DFT results

Q: What does SevenNet-0 (machine-learned potential) give for Ag2CuMg4 [R-3m]?
A: The volume per atom is 19.4 Å³/atom.

Task: estimate the LDA result for InZn3Ba [I4mm].
Answer: volume per atom 22.0 Å³/atom

Q: What does r²SCAN give for Sn2CdPbSb4 [I-4] (+1.6% isotropic strain within the (001) plane)?
A: The volume per atom is 38.2 Å³/atom.

Q: What does PBEsol give for Ga3AlBa2O8 [P1]?
A: The volume per atom is 15.4 Å³/atom.

Task: estimate the PET-MAD-S 1.6 (machine-learned potential) result for InCu2BTe2Se2 [P1].
Answer: volume per atom 23.1 Å³/atom

Task: estimate the PET-OMAD-S (machine-learned potential) result for Zr2ScMgC [P4/mmm].
Answer: volume per atom 18.7 Å³/atom

Task: estimate the r²SCAN result for LaGeN2F [Cmcm] (uniaxial [100] strain of -2.4%).
Answer: volume per atom 15.7 Å³/atom

Task: estimate the MS-B86bl result for Cu4InMg [F-43m].
Answer: volume per atom 14.3 Å³/atom

Task: estimate the CHGNet 0.3.0 (machine-learned potential) result for CrB-type yttrium monosilicide [Cmcm].
Answer: volume per atom 21.7 Å³/atom

Task: estimate the WC result for ordered InP0.25As0.75 [I-42m].
Answer: volume per atom 27.8 Å³/atom

Task: estimate the PET-OMat-S (machine-learned potential) result for Al2Ir3Zr2 [R-3m].
Answer: volume per atom 17.7 Å³/atom

Q: What does LDA give for MgCd2HgTe4 [I-42m]?
A: The volume per atom is 32.8 Å³/atom.

Q: What does SevenNet-l3i5 (machine-learned potential) give for Ni3Ti2 [C2/m]?
A: The volume per atom is 12.8 Å³/atom.

Q: What does HSE06+D3(BJ) give for NSe2O [P-1] (under 2 GPa pressure)?
A: The volume per atom is 17.1 Å³/atom.

Experiment gives Pt3Hf (P63/mmc) a volume of 15.83 Å³/atom (diffraction).
Q: What does PBEsol give for L12 Pt3Hf?
A: The volume per atom is 15.8 Å³/atom.

Q: What does HSE06 give for AuNbHf2 [P4/mmm]?
A: The volume per atom is 19.7 Å³/atom.

Q: What does r2SCAN+rVV10 give for ordered In0.5Ga0.5Se [P3m1]?
A: The volume per atom is 26.9 Å³/atom.

Task: estimate the PBEsol result for CdRbAsF6 [P312].
Answer: volume per atom 19.0 Å³/atom

Task: estimate the PET-OMAD-S (machine-learned potential) result for NiScC2 [Amm2].
Answer: volume per atom 10.4 Å³/atom

In the lab, NiPS (P213) shows a volume of 14.16 Å³/atom (diffraction).
Task: estimate the r2SCAN+rVV10 result for NiPS [P3m1].
Answer: volume per atom 14.5 Å³/atom

Task: estimate the r²SCAN result for CuCoZr4 [Cmmm].
Answer: volume per atom 18.6 Å³/atom

Task: estimate the HISS result for WRu2Cu [Fm-3m].
Answer: volume per atom 13.5 Å³/atom

Task: estimate the r²SCAN result for NbWSi2 [P4mm].
Answer: volume per atom 14.8 Å³/atom

Q: What does PET-MAD-S 1.6 (machine-learned potential) give for FrKF2 [R-3m] (-1.2% biaxial strain in the (0001) plane)?
A: The volume per atom is 24.3 Å³/atom.